Compound & Symmetry & System & Theory & V/N [Å³ per atom] & experiment \\
\hline
RbLiBr2 & Immm & -0.75% uniaxial strain along [100] & r²SCAN+SOC & 31.4 & unstrained RbLiBr2 (Cmcm): volume 31.56 Å³/atom (diffraction) \\